Calculated properties

r2SCAN+rVV10 gives EuOBr (space group P4/nmm) a Js of 1.14 T and a spin polarization at the Fermi level of 100 %.
HSE06 hybrid DFT predicts that Cs2SrCuCl6 (space group I4/mmm, #139) has a calculated lowest direct bandgap of 2.96 eV.
r2SCAN+rVV10 gives BaAg2SiTe2Se2 (space group C2, #5) a normalized first moment of the occupied Te 5s projected density of states about the VBM of -11.77 eV, a 5p orbital population per Te atom (occupied states) of 4.7, a normalized first moment of the occupied Te 5p projected density of states about the VBM of -3.21 eV, a 4p orbital population per Se atom (occupied states) of 4.8 and a normalized first moment of the occupied Se 4p projected density of states about the VBM of -3.54 eV.
r2SCAN meta-GGA predicts that Ag3Zn2 (space group C2/c, #15) has a 4d orbital population per Ag atom (occupied states) of 9.9, a band center ε_4d − EF of occupied Ag states of -5.21 eV, a 3d orbital population per Zn atom (occupied states) of 10 and a band center ε_3d − EF of occupied Zn states of -7.76 eV.
r2SCAN+U gives K3Ac2PuO6 (space group C2/m, #12) a ΔEf of -2.82 eV per atom.
r2SCAN meta-GGA predicts that BaCu2(AsO4)2 (space group P-1, #2) has an As–O nearest-neighbor distance of 1.69 Å, a Cu–O nearest-neighbor distance of 1.89 Å and a Ba–O nearest-neighbor distance of 2.78 Å.
r2SCAN meta-GGA predicts that Ga3Al11 (space group Immm, #71) has an imaginary dielectric function ε2 (interband only) at 0.5 eV of 255, an imaginary dielectric function ε2 (interband only) at 0.75 eV of 161, an imaginary dielectric function ε2 (interband only) at 1 eV of 111, an imaginary dielectric function ε2 (interband only) at 1.25 eV of 74, an imaginary dielectric function ε2 (interband only) at 1.5 eV of 46 and an imaginary dielectric function ε2 (interband only) at 2 eV of 31.
When RuSe2 (Pa-3) is measured, the formation enthalpy is -175.3 kJ/mol (298 K). r2SCAN meta-GGA gives RuSe2 (space group Pa-3, #205) a ΔEf of -0.52 eV per atom.
r2SCAN meta-GGA gives CrNiAs2 (space group Pnnm) a net magnetic moment μ of 0.00 Bohr magnetons per atom.
r2SCAN meta-GGA gives SrMg4Pd2 (space group P4_2/mnm, #136) a bare Drude plasma energy of 5.27 eV, a minimum Drude plasma frequency over polarization directions of 5.02 eV, a first (lowest) plasmon energy of 8.13 eV, a plasmonic figure of merit −ε′/ε″ at 633 nm of 1.1, a fraction of incident sunlight absorbed by an opaque specimen of 27 % and a luminous transmittance of a 10 nm thick film of 36 %.
As measured, C18H10Cl2N2O4 (P21/c) has a volume of 10.73 Å³/atom (300 K, diffraction). r2SCAN+rVV10 gives C18H10Cl2N2O4 (space group P2_1/c, #14) a mean atomic volume of 10.1 Å³/atom.
r2SCAN meta-GGA gives MnNiSi (space group P-62m, #189) a bare Drude plasma energy of 2.88 eV, a minimum Drude plasma frequency over polarization directions of 2.57 eV, a first (lowest) plasmon energy of 19.60 eV, a fraction of incident sunlight absorbed by an opaque specimen of 46 %, a luminous transmittance of a 10 nm thick film of 26 % and a bandwidth of hyperbolic dispersion of 0.00 eV.
r2SCAN meta-GGA gives SmCoGe2 (space group Cmcm, #63) an ε1 at 633 nm of 2.9 and a dielectric loss factor ε″ at 633 nm wavelength of 12.
r2SCAN+rVV10 shifted to the HSE06 gap predicts that HgCdS2 (space group R3m) has a static index of refraction (electronic only) of 2.61, an ion-clamped dielectric constant of 6.80, a n(589 nm) of 2.67, a Δn (long-wavelength limit) of 0.039, a 589 nm birefringence of 0.019 and a photon energy at which the direct absorption coefficient reaches 1 μm⁻¹ of 1.14 eV.
r2SCAN+rVV10 gives NaTl2NpCl6 (space group C2/m, #12) a Na–Cl nearest-neighbor distance of 2.72 Å, a Np–Cl nearest-neighbor distance of 2.72 Å and a Tl–Cl nearest-neighbor distance of 3.20 Å.
r2SCAN+rVV10 predicts that C11H7NO2 (space group P-1, #2) has a valence-band separation Ev1 − Ev2 of 0.14 eV.
r2SCAN+rVV10 predicts that BTe (space group R-3m, #166) has a mean atomic volume of 20.7 Å³/atom.
r2SCAN meta-GGA gives Sc3Co3Zn8 (space group Immm, #71) a mean atomic volume of 15.2 Å³/atom.
r2SCAN+U predicts that Fr2Cu3CoF12 (space group C2/m, #12) has a mean atomic volume of 15.2 Å³/atom.
r2SCAN meta-GGA gives HgPtTeO6 (space group P-31c, #163) a mean atomic volume of 13.0 Å³/atom.
r2SCAN meta-GGA gives NaEr(SO4)2 (space group P2_1/m, #11) an electron effective mass along the b axis of 0.99 mₑ and an electron effective mass along the a axis of 3.8 mₑ.
r2SCAN meta-GGA predicts that Ca2PtGa3 (space group P63/mmc) has a (ρλ)_max (worst transport axis) of 29.6 ×10⁻¹⁶ Ω m².
r2SCAN meta-GGA gives NbMoNi6 (space group Pmm2, #25) a Fermi-level DOS projected onto Nb 4d orbitals (per eV per Nb atom) of 0.45, a Fermi-level DOS projected onto Mo 4d orbitals (per eV per Mo atom) of 1.15 and a Fermi-level DOS projected onto Ni 3d orbitals (per eV per Ni atom) of 0.52.
Measurements on Sr2YRuO6 (P21/c) find an ordered moment of 1.85 μB (for Ru, at a low temperature). r2SCAN meta-GGA predicts that Sr2YRuO6 (space group P21/c) has a largest sphere-integrated spin magnetic moment of 1.60 Bohr magnetons, an average spin splitting within 1 eV below the valence band maximum of 0.014 eV, a mean spin-splitting energy over the first 1 eV of the unoccupied bands of 0.008 eV and a ΔE (lowest non-altermagnetic order minus lowest altermagnetic order) of 0.5 meV per magnetic atom.
r2SCAN meta-GGA predicts that Cu2Ag5 (space group C2/m, #12) has an average Cu Bader charge of 0.08 e and an average Ag Bader charge of -0.03 e.
r2SCAN + SOC predicts that C3H10CdCl3N (space group Pnma, #62) has a r2SCAN band gap with spin-orbit coupling of 4.98 eV.
r2SCAN meta-GGA predicts that Sr2MgPt (space group Cmcm, #63) has a mean atomic volume of 31.4 Å³/atom.
r2SCAN meta-GGA predicts that Nb2SnC (space group C2/m, #12) has a Nb–C nearest-neighbor distance of 2.19 Å and a Nb–Sn nearest-neighbor distance of 2.97 Å.
r2SCAN meta-GGA gives BaCuSn4 (space group Cmcm) a Fermi-level DOS projected onto Ba 5d orbitals (per eV per Ba atom) of 0.34, a Fermi-level DOS projected onto Cu 3d orbitals (per eV per Cu atom) of 0.089, a Fermi-level DOS projected onto Sn 5s orbitals (per eV per Sn atom) of 0.073 and a Fermi-level DOS projected onto Sn 5p orbitals (per eV per Sn atom) of 0.40.
r2SCAN+rVV10 gives C4H9NO4S (space group Pc, #7) a stiffness coefficient c11 of 17.1 GPa, a stiffness coefficient c12 of 9.1 GPa, a stiffness coefficient c13 of 12.7 GPa, a stiffness coefficient c22 of 37.6 GPa, a stiffness coefficient c23 of 18.4 GPa and a stiffness coefficient c33 of 32.6 GPa.
r2SCAN meta-GGA gives IrPd2Al3 (space group P4/mmm, #123) a Fermi-level DOS projected onto Ir 5d orbitals (per eV per Ir atom) of 0.22, a Fermi-level DOS projected onto Pd 4d orbitals (per eV per Pd atom) of 0.18 and a Fermi-level DOS projected onto Al 3p orbitals (per eV per Al atom) of 0.20.
r2SCAN meta-GGA gives TaNiRhIr (space group Pmmm, #47) an absorptive part ε2 of the interband dielectric function averaged from 800 to 2500 nm of 28.